{"formula": "pyrite-type RuS2(001) surface", "sg": "Pa-3", "case": "5.6 Å film", "xc": "HSE06", "electron affinity (EA) [eV]": 3.65}
{"formula": "strontium hafnium titanium oxide Sr2HfTiO6", "sg": "I4/m", "case": "(100) facet, 11.2 Å film", "xc": "LDA+U", "electron affinity (EA) [eV]": 3.01}
{"formula": "lead sulfide PbS", "case": "(001) film, about 15 Å thick", "xc": "PBE", "electron affinity (EA) [eV]": 3.39}
{"formula": "magnesium zinc oxide MgZnO2", "sg": "R-3m", "case": "(10-10) facet, 5.2 Å film", "xc": "LDA", "electron affinity (EA) [eV]": 3.68}
{"formula": "magnesium zinc sulfide MgZn3S4", "sg": "Pmn21", "case": "(100) facet, 7.7 Å film", "xc": "PBE+D3(BJ)", "electron affinity (EA) [eV]": 2.86}
{"formula": "LuOBiS2", "sg": "P4/nmm", "case": "sheet, 2 layers", "xc": "PBE+D4", "electron affinity (EA) [eV]": 4.21}
{"formula": "β-NaFeO2-type MgSiN2(100) surface", "case": "13.3 Å film", "xc": "PBE", "electron affinity (EA) [eV]": 2.59}
{"formula": "2H-SnS2", "sg": "P-3m1", "case": "sheet, 1 layer", "xc": "LDA", "electron affinity (EA) [eV]": 5.37, "experiment": "SnS2 (P-3m1): electron affinity 4.16 eV (single crystal, 300 K, slight surface contamination, possible band bending, XPS and IPES)"}
{"formula": "beta-Si3N4", "sg": "P63/m", "case": "(0001) surface, 5.8 Å film", "xc": "PBE", "electron affinity (EA) [eV]": 3.91, "experiment": "Si3N4 (amorphous): electron affinity 2 eV"}
{"formula": "hafnium selenide HfSe2", "sg": "P63/mmc", "case": "sheet, 3 layers", "xc": "PBE+D3(BJ)", "electron affinity (EA) [eV]": 5.61}
{"formula": "MgO", "sg": "Fm-3m", "case": "(110) surface, 9.0 Å film", "xc": "LDA", "electron affinity (EA) [eV]": 2.50, "experiment": "MgO (rocksalt, Fm-3m): electron affinity 0.85 eV (300 K)"}
{"formula": "InGaAlAs3", "sg": "Imm2", "case": "(010) surface, 8.3 Å film", "xc": "r2SCAN+D3(BJ)", "electron affinity (EA) [eV]": 3.95}
{"formula": "KSbSe2", "sg": "P2/c", "case": "(001) surface, 6.3 Å film", "xc": "PBEsol", "electron affinity (EA) [eV]": 3.95}
{"formula": "Sn2PtSSe5", "sg": "Cm", "case": "sheet, 2 layers", "xc": "r2SCAN", "remark": "doubtful", "electron affinity (EA) [eV]": 4.62}
{"formula": "In2GaP2Sb(11-20) surface", "sg": "P3m1", "case": "8.5 Å film", "xc": "WC", "electron affinity (EA) [eV]": 4.00}
{"formula": "AlBN2(010) surface", "sg": "Pmc21", "case": "20.1 Å film", "xc": "vdW-DF", "electron affinity (EA) [eV]": 3.06}
{"formula": "CdSiP2(11-20) surface", "sg": "R3m", "case": "7.8 Å film", "xc": "PBE+D3(BJ)", "electron affinity (EA) [eV]": 4.62}
{"formula": "NaYAsBr(11-20) surface", "sg": "R3m", "case": "16.5 Å film", "xc": "HSE06@PBE", "electron affinity (EA) [eV]": 2.26}
{"formula": "GaAlP2", "sg": "P3m1", "case": "(11-20) surface, 7.7 Å film", "xc": "TPSS", "electron affinity (EA) [eV]": 3.87}
{"formula": "β-GaSe", "sg": "P63/mmc", "case": "sheet, 4 layers", "xc": "rev-vdW-DF2", "electron affinity (EA) [eV]": 4.38, "experiment": "GaSe (phase not stated): electron affinity 3.35 eV"}
{"formula": "wurtzite ZnO", "sg": "P63mc", "case": "(10-10) surface, 5.7 Å film", "xc": "PBE", "electron affinity (EA) [eV]": 4.55, "experiment": "electron affinity 4.6 eV ((10-10) face)"}
{"formula": "4H-PbI2", "case": "sheet, 2 layers", "xc": "r2SCAN+rVV10", "electron affinity (EA) [eV]": 3.72}
{"formula": "anatase-type ZrO2(110) surface", "sg": "I41/amd", "case": "7.0 Å film", "xc": "PBE", "electron affinity (EA) [eV]": 2.38, "experiment": "ZrO2 (phase not stated): electron affinity 2.07 eV"}
{"formula": "Ga3PSb2(100) surface", "sg": "I-4m2", "case": "8.5 Å film", "xc": "PBE", "electron affinity (EA) [eV]": 4.21}